Q: What does HSE06+D3 give for CuI in Pnma?
A: The volume is 25.9 Å³ per atom.
Measurements on CuI (F-43m) find a volume of 29.08 Å³/atom (diffraction).

Q: What does r2SCAN give for Hf2Pt6B in Fm-3m?
A: The volume is 15.6 Å³ per atom.

Q: What does r²SCANh give for PaInO4 in P2/c?
A: The volume is 12.7 Å³ per atom.

Task: estimate the r2SCAN result for GaRu2Er3Ge2 in C2/m.
Answer: volume 19.5 Å³ per atom

Q: What does r²SCANh give for BiAsO3 in P2/c?
A: The volume is 17.6 Å³ per atom.

Task: estimate the r²SCAN+rVV10 result for LaOBr in P4/nmm.
Answer: volume 21.2 Å³ per atom
In experiments on LaOBr (P4/nmm), the volume is 21.31 Å³/atom (diffraction).

Task: estimate the r2SCAN result for Na4Hf2Si3O12 in R-3c.
Answer: volume 12.7 Å³ per atom

Task: estimate the r²SCAN+D4 result for Li2HfN2 in P-3m1.
Answer: volume 9.8 Å³ per atom